First-principles data

Q: What does HSE06 give for K3NaSn3Se8 (P4/nbm)?
A: The calculated band gap is 2.46 eV.
In experiments on K3NaSn3Se8 (tetragonal), the band gap is 2.2 eV.

Q: What does r²SCAN+rVV10 give for fergusonite LaNbO4 (C2/c)?
A: The calculated band gap is 4.21 eV.
In the lab, LaNbO4 (C2/c) shows an optical gap of 4.35 eV (from a fit that allows for excitons, at an unstated temperature, by diffuse reflectance, on a powder).

Q: What does PBE+D3 give for zinc blende BeTe?
A: The bulk elastic modulus is 62 GPa.
As measured, it has a bulk modulus of 66.8 GPa.

Task: estimate the LDA result for YB6 (No. 221).
Answer: volume 9.4 Å^3/atom

Q: What does r²SCAN+D3 give for hcp Hf (No. 194)?
A: The effective isotropic shear modulus μ is 63.1 GPa, the isotropic Young's modulus is 159 GPa, the isotropic Poisson ratio ν is 0.264, the C11 is 196 GPa, the C12 is 73.5 GPa and the C13 is 66.5 GPa.
As measured, it has a shear modulus of 56 GPa (293 K), a Young's modulus of 143 GPa (hcp), a Poisson's ratio of 0.26 (293 K), a C11 of 188.1 GPa (hexagonal, single crystal, 298 K), a C12 of 77.2 GPa (single crystal, 300 K) and a C13 of 66.1 GPa (α, hcp, single crystal, 298 K, adiabatic).

Task: estimate the r²SCAN result for wolframite-type MgWO4.
Answer: C33 298 GPa, C44 76.7 GPa and C66 43.8 GPa

Task: estimate the BLYP result for YbAs (No. 225).
Answer: magnetization M 0.00 μ_B/atom

Q: What does r²SCANh give for cubic Laves phase TmPt2?
A: The E_form is -1.25 eV per atom.

Task: estimate the r²SCAN0 result for rock-salt RbF (Fm-3m) (on the r2SCAN structure).
Answer: calculated band gap 8.78 eV
In experiments on RbF (Fm-3m), the optical gap is 9.5 eV (lowest absorption peak).

Task: estimate the r²SCAN result for Dy3Ga5O12 garnet (lattice parameters and atomic positions from r2SCAN+rVV10).
Answer: electronic dielectric constant 3.85

Task: estimate the r²SCAN+D3 result for Ti2Ga (No. 194).
Answer: E_form -0.47 eV per atom
Experimentally, Ti2Ga (P63/mmc) has a formation enthalpy of -117 kJ/mol (give or take 0.015, by high-temperature direct synthesis calorimetry).

Task: estimate the MACE-MPA-0 (a learned potential that was trained on PBE), at its own relaxed structure and not DFT's result for YbAl2 (No. 227).
Answer: E_form -0.36 eV per atom

Q: What does BLYP give for La2Zr2O7 (Fd-3m)?
A: The calculated Eg^dir is 4.08 eV.

Q: What does r²SCAN-L give for orthorhombic RhGe?
A: The cell parameter a is 5.690 angstrom, the length of lattice vector b is 3.351 angstrom and the length of lattice vector c is 6.463 angstrom.
Experiment gives it a = 5.7, b = 3.25, c = 6.48 Å (diffraction, on the paper's own axes).

Task: estimate the B3LYP result for B2 TlBr.
Answer: ω_max(Γ) with LO-TO splitting 96.9 1/cm and wavenumber of the LO mode at the zone centre 96.9 1/cm
In the lab, TlBr (Pm-3m) shows a zone-centre LO phonon of 101 cm⁻¹ (infrared reflectivity oscillator fit).

Task: estimate the vdW-DF3-opt2 result for ScCl3 (No. 148).
Answer: volume 25.2 Å^3/atom
When it is measured, the volume is 26.11 Å³/atom (293 K, diffraction).

Task: estimate the r²SCAN+rVV10 result for alpha-TeO2 (No. 92).
Answer: atomization energy per atom 3.85 eV per atom
Experimentally, TeO2 (P41212) has a cohesive energy of 3.57 eV per atom (heats of formation).

Q: What does r²SCANh give for GaMo4S8 (No. 216)?
A: The cell parameter a is 9.769 angstrom.
Experiment gives it a = 9.73 Å (single crystal, X-ray diffraction).

Task: estimate the r²SCAN0 result for Re2C (No. 194).
Answer: bulk elastic modulus 466 GPa
Experiment gives Re2C (P63/mmc) a bulk modulus of 375 GPa (single crystal, single-crystal XRD under compression).

Task: estimate the r²SCAN+D4 result for La10OSe14 (No. 142).
Answer: cell parameter a 15.946 angstrom and length of lattice vector c 21.091 angstrom
In the lab, it shows a = 15.92, c = 21.065 Å (293 K, diffraction).

Task: estimate the r²SCAN+rVV10 result for rhombohedral B4C (R-3m).
Answer: bulk elastic modulus 236 GPa
In experiments on it, the bulk modulus is 248 GPa.

Q: What does vdW-DF3-opt2 give for spinel Fe2GeO4?
A: The μ_spin(Fe) is 3.39 μB.
In the lab, Fe2GeO4 (Fd-3m) shows an ordered moment of 3 μB (for Fe, give or take 0.1, in a non-coplanar order with six propagation vectors, by neutron diffraction, on a single crystal).

Task: estimate the BLYP result for monoclinic LaPO4.
Answer: cell parameter a 6.628 angstrom, length of lattice vector b 7.227 angstrom, length of lattice vector c 8.418 angstrom and lattice angle β 125.80 degrees
In experiments on it, a = 6.839, b = 7.075, c = 6.508 Å (monazite, P21/n setting, powder XRD, on the paper's own axes).

Q: What does revPBE+D3 give for KSbSe2 (P-1)?
A: The cell parameter a is 6.349 angstrom, the length of lattice vector b is 6.331 angstrom, the length of lattice vector c is 12.380 angstrom, the α is 99.80 degrees, the lattice angle β is 99.83 degrees and the unit cell angle ∠(a, b) is 102.92 degrees.